First-principles data

| Crystal | Symmetry | Case | Theory | Remark | Result | expt. |
|---|---|---|---|---|---|---|
| 4H-silicon carbide | - | (0001) in-plane biaxial strain of +3.6% | DFT-PBE | - | strain energy 44.72 meV per atom; average of the two in-plane principal stresses (tension taken as positive) 17.89 GPa | - |
| MnCo3 | #123 | (001) plane strained biaxially by +2%, remaining dimensions unchanged | MEAM (force field) | - | strain energy 10.19 meV per atom; average of the two in-plane principal stresses (tension taken as positive) 6.964 GPa | - |
| GeS2 (germanium disulfide) | - | 2D sheet, uniaxial ΔL/L0 = +1.5% along the in-plane direction orthogonal to a shortest lattice vector | MACE-MPA-0 (machine-learned potential) | - | strain energy 1.619 meV per atom; 2D uniaxial stress σ (positive in tension) 0.821 N/m | - |
| ScInN2 | #156 | (0001) in-plane biaxial strain of +2.4% | DFT-PBE | without LO-TO splitting | ω_max(Γ) 528 cm^-1 | - |
| In3GaSe2S2 | #156 | - | r2SCAN+rVV10 | - | mh* (harmonic average over directions) 0.266 m_0 | - |
| In2GaAlO6 | #187 | - | DFT (LDA) | - | mh* (harmonic average over directions) 1.832 m_0 | - |
| Mg3Zn3S5Se | #156 | -1.5% strain applied along the [11-20] axis | DFT-r2SCAN | - | a-axis lattice constant 3.940 Å; cell parameter along the c axis 19.36 Å; crystal density 3.280 g/cm³; average nearest-neighbor distance 2.383 Å; d_min(S–first shell) 2.330 Å; maximum first-shell bond length around sulfur 2.451 Å | - |
| BaPbSn2O6 | Amm2 | +0.5% biaxial strain in the (001) plane | PET-OMAD-S+D3(BJ) (machine-learned potential) | - | cell volume per atom 13.7 Å^3/atom | - |
| LaAl3C3 | #194 | at p = 9 GPa | DFT-PBEsol | - | DOS near EF (about ±0.4 eV) 0.206 states/eV per atom | - |
| Ba2BiSbO6 | #148 | (10-10) plane strained biaxially by +1.6%, remaining dimensions unchanged | MACE-MPA-0 (machine-learned potential) | - | min. optical phonon freq. at Γ (imag. as negative) 15.85 cm^-1 | - |
| LaAg2 | #191 | using the LaZn2 cell parameters | DFT (LDA) | - | DOS near EF (about ±0.2 eV) 0.795 states/eV per atom; mean Fermi speed 4.305 10⁵ m/s | - |
| 4H-zinc sulfide | - | (0001) plane strained biaxially by +1.5%, remaining dimensions unchanged | HSE06@PBE | - | calculated lowest direct bandgap 3.442 eV | unstrained ZnS (4H, P63mc): band gap 3.85 eV |
| Al3InAs4 | #215 | +0.5% strain applied along the [110] axis | HSE06@PBE | - | calculated lowest direct bandgap 1.851 eV | - |
| FeCoB2 | Pmn21 | +3% biaxial strain in the (001) plane | DFT (LDA) | - | calculated band-gap energy 0.00 eV | - |
| rhombohedral germanium telluride | - | (0001) in-plane biaxial strain of -1.6% | MACE-MPA-0 (machine-learned potential) | - | cell volume per atom 28.3 Å^3/atom | unstrained GeTe (Fm-3m): volume 26.81 Å³/atom (diffraction) |
| RuAuGe2 | #31 | - | PET-OMat-S (machine-learned potential) | - | Voigt–Reuss–Hill shear modulus 48.68 GPa; VRH-averaged elastic modulus E 129.4 GPa; Voigt-Reuss-Hill Poisson ratio ν_VRH 0.330; longitudinal wave velocity of the polycrystalline aggregate 4.194 km/s; transverse wave speed cT in a polycrystalline solid 2.115 km/s; Debye temperature from elastic wave velocities 275.1 K | - |
| PbCdS2 | #156 | - | DFT-PBEsol | - | effective mass of electrons 0.39 m_0 | - |
| HfSnO4 | #65 | (001) in-plane biaxial strain of +1% | DFT-HSE06 | - | calculated lowest direct bandgap 3.999 eV | - |
| NaV2S4 | #10 | - | DFT-PBEsol | - | magnetic moment per atom 0.00 μB/atom | - |
| GaAlO3 | #8 | +1.6% strain applied along the [001] axis | HSEsol | - | calculated lowest direct bandgap 5.077 eV | GaAlO3 (alloy, R-3c): band gap 6.45 eV (film, XPS energy-loss onset) |
| Ni3Ag3Sn2 | #25 | (010) plane strained biaxially by +1%, remaining dimensions unchanged | DFT-PBEsol | - | DOS near EF (about ±0.2 eV) 0.625 states/eV per atom; strain energy 2.715 meV per atom; average of the two in-plane principal stresses (tension taken as positive) 2.821 GPa | - |
| Na3Cl2Br | #139 | (110) in-plane biaxial strain of +2% | DFT-PBEsol | - | strain perpendicular to the (110) plane -0.807 % | - |
| anatase-type tin dioxide | - | using the ZrO2 cell parameters | MACE-MPA-0 (machine-learned potential) | without LO-TO splitting | ω_max(Γ) 562 cm^-1 | unstrained SnO2 (rutile, P42/mnm): highest zone-centre phonon 782 cm⁻¹ (single crystal, B2g, Raman active) |
| Zn3S2Se | #156 | (0001) in-plane biaxial strain of +3% | Stillinger-Weber (force field) | - | cell volume per atom 21.5 Å^3/atom | - |
| RbCl (rubidium chloride) | #221 | (110) in-plane biaxial strain of -2.4% | DFT-PBE | - | calculated lowest direct bandgap 5.310 eV | unstrained RbCl (NaCl type, Fm-3m): band gap 8.2 eV |
| KScTi2O6 | Pmm2 | - | DFT-r2SCAN | - | mh* (harmonic average over directions) 2.167 m_0 | - |
| HgGeSe2 | Pmn21 | - | DFT-PBEsol | - | mh* (harmonic average over directions) 0.310 m_0 | - |
| 1T-HfSe2 | P-3m1 | - | DFT (LDA) | - | cell volume per atom 23.3 Å^3/atom | - |
| Mn2SeTe | #10 | -1.5% strain applied along the [001] axis | rSCAN | - | magnetic moment per atom 0.00 μB/atom | - |
| Mg2Cl3Br | #156 | - | PBE+D3(BJ) | - | elastic stiffness c13 7.11 GPa; elastic stiffness c33 23.08 GPa; elastic stiffness c44 5.30 GPa | - |
| Ga4AsN3 | #215 | - | vdW-DF-cx | - | bulk modulus B0 119 GPa | - |
| Na3AsSe3 | #198 | (001) in-plane biaxial strain of -1.2% | DFT-PBEsol | - | cell volume per atom 24.1 Å^3/atom | - |